KSbF6 (space group Fm-3m) by PBEsol → electron effective mass 1.11 m_e
Hg2Be4SeTe5 (space group P3m1) by r2SCAN → shear modulus (Hill average) 22.31 GPa, Young's modulus (Hill average) 58.57 GPa, elastic constant C11 80.77 GPa, elastic constant C12 32.95 GPa, elastic constant C13 31.55 GPa
tetragonal Cl2 Cu1 O2 Sr2 (space group I4/mmm) by PBEsol → volume 17.2 Å³/atom [lab value: volume 17.63 Å³/atom (diffraction)]
orthorhombic Mo13 Zr3 (space group Amm2) by r2SCAN → density of states within about 0.4 eV of the Fermi level 0.637 states/eV per atom
YScInN3 (space group Imm2) by MS2 (remark: doubtful) → hole mass (harmonic mean over directions) 0.625 m_e
orthorhombic Hf1 Ir6 Sn1 (space group Cmmm), Cmmm ordered phase by PET-MAD-S 1.6 (machine-learned potential) → shear modulus (Hill average) 146.4 GPa, Young's modulus (Hill average) 368.4 GPa, highest zone-centre vibration of the computed cell 200.8 cm⁻¹, energy relative to the P4/mmm order 6.073 meV/atom, Poisson's ratio (Hill average) 0.258, longitudinal speed of sound in a polycrystal 4.791 km/s
rhombohedral Al3 As5 B1 In1 (space group R3m) by r2SCAN → reflectance at 589 nm 31.96 %, refractive index at 589 nm 3.579, extinction coefficient at 589 nm 0.275, refractive index at 193 nm 1.433, extinction coefficient at 193 nm 2.741
HfZr3Co4Pt4In4 (space group P-43m) by mBEEF → magnetic moment 0.49 μB/atom
trigonal Co1 O6 Pd1 Sr1 (space group P-31m), under uniaxial strain of +2% in the [0001] direction, other dimensions fixed by PBEsol → largest spin moment on one atom 1.135 μB, uniaxial stress, positive in tension 2.229 GPa
Zr3W2 (space group I4/mmm), -1.6% uniaxial strain along [001] by HSE03 → volume 19.8 Å³/atom
monoclinic Hf2 Mo1 O10 W1 (space group Pm), (001) biaxial strain, ε = +1% by PBEsol (remark: doubtful) → electron effective mass 0.84 m_e
Ag4Cd2SnGeS8 (space group Pm), at 1.5 GPa by r²SCAN0 → theoretical smallest direct gap 2.553 eV